DFT results

C6Cl6 in P21/c was studied in HSE06+D3, where its volume equals 20.1 Å³/atom.

Within r2SCAN+rVV10, orthorhombic Sc7Ni2Te2 in #44 (-3% [100] uniaxial strain) is found to have a volume of 21.0 Å³/atom.

orthorhombic Cs2O (caesium oxide) in #62 was studied in r2SCAN meta-GGA, where its volume equals 31.0 Å³/atom. Experimentally, Cs2O (R-3m) has a volume of 33.10 Å³/atom (diffraction).

Within PET-MAD-S 1.6 (machine-learned potential), orthorhombic In5P3Sb2 in #44 is found to have a volume of 29.0 Å³/atom.